HSE06 hybrid DFT predicts that CeNi (Cmcm) (+1% uniaxial strain along [010], other dimensions held) has an average DOS within approximately ±0.2 eV of the Fermi level of 0.718 states/eV per atom and a mean Fermi velocity ⟨vF⟩ of 2.937 10⁵ m/s. r2SCAN meta-GGA gives the Ni-Ag-Cu-In compound Ni₃AgCu₄In₄ (P3m1) a theoretical band gap of 0.00 eV. PBEsol+DMFT gives titanium aluminum oxide (Ti₆Al₂O) (Fm3̄m) (using the Ti₆In₂O cell parameters) a maximum long-time d-shell magnetic moment in the paramagnetic phase of 0.147 μ_B and a max. instantaneous d moment of 1.652 μ_B. r2SCAN meta-GGA predicts that Ni3Te2 (Cmcm) has a unit-cell edge length a of 3.749 Å, a lattice parameter b of 12.32 Å, a lattice parameter c of 7.071 Å, a crystal density of 8.771 g/cm3 and an average distance from each atom to its closest neighbor of 2.542 Å. DFT (PBEsol) predicts that NbO (I-4m2) has a formation enthalpy of -1.58 eV per atom. When NbO (defect NaCl type, Pm-3m) is measured, the formation enthalpy is -406 kJ/mol. DFT-LDA predicts that zinc tin selenide (ZnSn₂Se₃) (I4/mmm) has a mean atomic volume of 23.4 Å³/atom. r²SCAN+D3(BJ)-ATM gives 2H-tantalum disulfide (P6₃/mmc) a mean atomic volume of 19.5 Å³/atom. In experiments on it, the volume is 19.18 Å³/atom (diffraction). MACE-MPA-0 (machine-learned potential) predicts that Ge₃SeTe₂ (Pmmn) (+1% isotropic strain within the (100) plane) has a mean atomic volume of 26.3 Å³/atom. r2SCAN meta-GGA predicts that rutile lead dioxide (+1% (110) biaxial strain, out-of-plane dimension fixed) has an E(ε) − E(0) of 3.073 meV/atom and a half-trace of the in-plane stress tensor (compression negative) of 3.830 GPa. DFT (PBEsol) gives thallium lithium iridium chloride (TlLiIrCl₆) (P312) (remark: doubtful) a lattice parameter c of 6.280 Å and a mean bond length between the Tl site and its 6 nearest neighbours of 2.953 Å. PET-MAD-S 1.6 (machine-learned potential) gives the Cd-La-Pt compound Cd₂LaPt (Cmcm) a lowest Γ-point phonon frequency excluding acoustic modes (imaginary reported as negative) of 55.71 cm⁻¹. HISS predicts that strontium silver telluride (SrAg₂Te₂) (I4/mmm) has an electron effective mass of 0.24 mₑ.